Computed values

According to PBEsol, B2 ScAg (Pm-3m) has a density of electronic states g(E) within roughly 0.2 eV on either side of the Fermi level of 0.844 states/eV per atom, a mean Fermi velocity ⟨vF⟩ of 4.381 10⁵ m/s, a modulus of rigidity (Hill average) of 34.63 GPa, an isotropic Young's modulus in the Voigt–Reuss–Hill (VRH) scheme of 92.33 GPa, an elastic constant C11 of 119.6 GPa and an elastic constant C12 of 78.43 GPa.
According to LDA, CsPbI3 (Pm-3m) has a volume per atom of 46.1 A^3/atom. In experiments on CsPbI3 (Pnma), the volume is 47.46 Å³/atom (295 K, diffraction).